DFT-PBE run on rock-salt YSb [Fm3̄m], lattice fixed to that of YBi finished: electronic DOS in a window of about ±0.2 eV centered on the Fermi energy = 0.139 states/eV per atom
revTPSS run on Sn₂NiAu [P3̄m1], lattice fixed to that of PdNiSn₂ finished: electronic DOS in a window of about ±0.2 eV centered on the Fermi energy = 0.397 states/eV per atom, average vF = 8.124 10⁵ m/s
DFT (LDA) run on NiAs-type CrSb [P63/mmc] finished: electronic DOS in a window of about ±0.2 eV centered on the Fermi energy = 0.582 states/eV per atom, average vF = 4.557 10⁵ m/s, spin polarization around the Fermi energy = 29.39 %, largest local spin magnetic moment μ_spin = 2.986 Bohr magnetons; vs experiment: ordered moment = 2.5 μB (for Cr, 5 K, neutron powder diffraction)
RPBE run on Cr3Fe3Ir2 [P-6m2] finished: electronic DOS in a window of about ±0.2 eV centered on the Fermi energy = 0.998 states/eV per atom
DFT-PBEsol run on BiLiSe₃ [R3̄c] finished: electronic DOS in a window of about ±0.2 eV centered on the Fermi energy = 0.521 states/eV per atom
AM05 run on ordered Hf₁.₅Zr₀.₅N [Amm2] finished: electronic DOS in a window of about ±0.2 eV centered on the Fermi energy = 0.433 states/eV per atom
DFT-PBE run on PtZrSi₂ [Pmc2₁], [010] axis strained uniaxially by -2% finished: electronic DOS in a window of about ±0.2 eV centered on the Fermi energy = 0.505 states/eV per atom
MS2 run on AlCuCo₂ [P6̄m2], lattice fixed to that of Co₂AgAl finished: electronic DOS in a window of about ±0.2 eV centered on the Fermi energy = 0.875 states/eV per atom, average vF = 3.031 10⁵ m/s, spin polarization around the Fermi energy = -57.25 %, largest local spin magnetic moment μ_spin = 1.823 Bohr magnetons
DFT-PBE run on γ′-Ni₄N, (110) plane strained biaxially by -1% finished: electronic DOS in a window of about ±0.2 eV centered on the Fermi energy = 1.567 states/eV per atom, spin polarization around the Fermi energy = -59.72 %, largest local spin magnetic moment μ_spin = 0.704 Bohr magnetons, elastic strain energy = 1.230 meV atom⁻¹, avg. in-plane stress (+ = tension) = -2.383 GPa
DFT-PBEsol run on RuCo [P3m1], +1.6% uniaxial strain along [0001], other dimensions held finished: electronic DOS in a window of about ±0.2 eV centered on the Fermi energy = 1.052 states/eV per atom, spin polarization around the Fermi energy = -11.44 %, largest local spin magnetic moment μ_spin = 1.455 Bohr magnetons, uniaxial normal stress (compression negative) = 7.676 GPa
DFT (r2SCAN) run on SnIn₂CuO₆ [P6̄m2], under an applied pressure of 20 GPa (remark: doubtful: the average over energy may be far from the value at the Fermi level itself, and can even change the other way) finished: electronic DOS in a window of about ±0.2 eV centered on the Fermi energy = 0.117 states/eV per atom, spin polarization around the Fermi energy = -28.35 %
DFT-PBE run on NbInCGe [R3m], lattice fixed to that of GaNbCGe finished: electronic DOS in a window of about ±0.2 eV centered on the Fermi energy = 0.466 states/eV per atom, average vF = 5.704 10⁵ m/s